{"compound": "NbW2Si6", "space_group": "I4/mmm, tetragonal", "system": "(1 1 0) slab, 6.8 Å slab", "method": "r2SCAN", "mean distance to the nearest neighbour [Å]": 2.552, "distance between the film's outermost nuclei [Å]": 4.692, "shortest distance between two atoms [Å]": 2.491}
{"compound": "Mg2SnZnO4", "space_group": "Pmm2", "system": "Al substituting for Zn, 1 in 4", "method": "HSE06+D3(BJ)", "remark": "doubtful: it includes the strain energy of another functional's geometry", "substitution energy [eV]": -1.84}
{"compound": "HCoOCl", "space_group": "P63mc, hexagonal", "system": "(11-20) slab, 8.2 Å slab", "method": "PBEsol", "ionization potential [eV]": 5.41}
{"compound": "two-layer pseudowollastonite (CaSiO3)", "space_group": "C2/c, monoclinic", "method": "HSE06", "formation energy [eV per atom]": -3.12, "observed": "formation enthalpy = -1580.1 kJ/mol (α-wollastonite, 298 K)"}
{"compound": "Cu4Ge2S2Te3Se", "space_group": "P1, triclinic", "method": "rMS-RPBEl", "remark": "doubtful: it includes the strain energy of another functional's geometry", "energy of mixing from Cu2GeSSe2 and Cu2GeSTe2 in the Imm2 structure [meV/atom]": 6.931}
{"compound": "CaAuAl2", "space_group": "Cmcm, orthorhombic", "system": "(0 0 1) slab, 3.5 Å slab", "method": "r2SCAN", "surface energy [J/m²]": 1.29}
{"compound": "ordered HgS0.4Te0.6", "space_group": "I-4m2, tetragonal", "system": "As_S, site fraction 1/10", "method": "r2SCAN", "substitution energy [eV]": 0.98}
{"compound": "Rb4AuI2Cl", "space_group": "P2/m, monoclinic", "system": "Se_Cl, site fraction 1/4", "method": "r2SCAN", "calculated widest gap near the Fermi level [eV]": 2.663, "calculated gap between filled and empty levels [eV]": 0.788}
{"compound": "TaPtSe3Te", "space_group": "Cm", "method": "rVV10", "bulk modulus [GPa]": 39}
{"compound": "Cs2Rb2RhO4", "space_group": "Cm, monoclinic", "method": "M06-SX", "remark": "doubtful: it includes the strain energy of another functional's geometry", "energy of mixing from Cs4RhO4 and Rb4RhO4 in the C2/m structure [meV/atom]": 11.08}
{"compound": "ZnTa2O6", "space_group": "P42/mnm, tetragonal", "system": "Ge_O (site 1 of 2), site fraction 1/24", "method": "HSE06", "lattice constant a [Å]": 4.775, "lattice constant c [Å]": 9.429, "mean distance from the doped site to its 3 nearest neighbours [Å]": 2.541, "change in volume per atom [%]": 3.924}
{"compound": "ordered LiBr0.5I0.5", "space_group": "Cm, monoclinic", "system": "(0 1 0) slab, 8.6 Å slab", "method": "HISS", "ionization potential [eV]": 7.70}
{"compound": "TiNi4Al5", "space_group": "P4/mmm, tetragonal", "system": "(1 1 0) slab, 8.0 Å slab", "method": "r2SCAN", "density of states within about 0.2 eV of the Fermi level [states/eV per atom]": 0.546}
{"compound": "MnAlSi", "space_group": "I4mm, tetragonal", "system": "(1 1 0) slab, 8.5 Å slab", "method": "rVV10", "largest spin moment on one atom [μB]": 1.892}
{"compound": "Ba3Fe2PbO9", "space_group": "P-3m1, trigonal", "method": "r2SCAN", "density of states within about 0.4 eV of the Fermi level [states/eV per atom]": 0.128, "spin polarisation near the Fermi level [%]": 59.28, "largest spin moment on one atom [μB]": 3.451}
{"compound": "AgInTiS3", "space_group": "Cmcm, orthorhombic", "system": "(0 1 0) slab, 15.1 Å slab", "method": "HISS", "ionization potential [eV]": 4.61}
{"compound": "α-Zr2N2S", "method": "HSE06", "calculated widest gap near the Fermi level [eV]": 1.446, "calculated gap between filled and empty levels [eV]": 1.446, "observed": "Zr2N2S (P63/mmc): optical gap = 2.9 eV (film, nanostructure, 99 nm, ellipsometry)"}
{"compound": "chalcopyrite ZnSnAs2", "system": "Si_As, site fraction 1/16", "method": "r2SCAN", "lattice constant a [Å]": 5.844, "lattice constant c [Å]": 11.80, "mean distance from the doped site to its 4 nearest neighbours [Å]": 2.486, "change in volume per atom [%]": -0.388}
{"compound": "Pb2STe", "space_group": "R3m", "system": "(11-20) surface, 10.6 Å film", "method": "HSE06", "mean distance to the nearest neighbour [Å]": 2.839, "distance between the film's outermost nuclei [Å]": 9.258, "shortest distance between two atoms [Å]": 2.681}
{"compound": "In2AuCoSb2", "space_group": "R-3m, rhombohedral", "system": "(11-20) slab, 4.4 Å slab", "method": "PBEsol+DMFT", "largest lasting moment of a d shell in the paramagnet [μB]": 0.273, "largest instantaneous moment of a d shell [μB]": 1.432, "mass enhancement of the quasiparticles": 1.260}
{"compound": "PbCd3Se4", "space_group": "Pm, monoclinic", "system": "As_Se (site 1 of 4), with 6.25% arsenic", "method": "HISS", "calculated widest gap near the Fermi level [eV]": 0.418, "calculated gap between filled and empty levels [eV]": 0.316, "net spin moment of the cell [μB]": 1, "largest spin moment on one atom [μB]": 0.203}
{"compound": "PtIn5", "space_group": "I4/mcm, tetragonal", "method": "PBEsol", "remark": "doubtful", "density of states within about 0.4 eV of the Fermi level [states/eV per atom]": 0.263}
{"compound": "W2Si", "space_group": "Fddd, orthorhombic", "system": "(0 1 0) slab, 6.3 Å slab", "method": "PBEsol", "density of states within about 0.2 eV of the Fermi level [states/eV per atom]": 0.798}
{"compound": "La2IrPt3Si4", "space_group": "P-4m2, tetragonal", "system": "Pd_Pt (4-fold site), site fraction 1/12", "method": "r2SCAN", "density of states within about 0.4 eV of the Fermi level [states/eV per atom]": 0.456}
{"compound": "CdIrSn2", "space_group": "Cmcm, orthorhombic", "method": "r2SCAN", "density of states within about 0.4 eV of the Fermi level [states/eV per atom]": 0.307}
{"compound": "ordered Mg0.5Cd0.5Te", "space_group": "Pmn21, orthorhombic", "system": "(1 1 0) slab, 11.9 Å slab", "method": "PBEsol", "ionization potential [eV]": 5.59}
{"compound": "YInSnBr6", "space_group": "P312", "method": "r2SCAN", "mean electron effective mass [electron masses]": 1.15}
{"compound": "CuGaOS", "space_group": "P21/c, monoclinic", "system": "(0 0 1) slab, 8.8 Å slab", "method": "LDA", "ionization potential [eV]": 5.30}
{"compound": "SrZrSbAsO8", "space_group": "Cm", "method": "LDA", "calculated band gap [eV]": 2.88}
{"compound": "anti-CdI2-type Ta2C", "system": "Ga_Ta, with 8.33% gallium", "method": "HSE06", "density of states within about 0.4 eV of the Fermi level [states/eV per atom]": 0.257}
{"compound": "ordered Cd0.25Zn0.75Te", "space_group": "P-4m2, tetragonal", "system": "neutral Zn_Cd, 32-atom supercell, referenced to the pure elements", "method": "PBEsol", "formation energy [eV]": -0.05}
{"compound": "Ge7Si2C3", "space_group": "Cm, monoclinic", "system": "neutral Si_Ge (site 4 of 7), 36 atoms/cell", "method": "PBEsol", "density of states within about 0.4 eV of the Fermi level [states/eV per atom]": 0.095}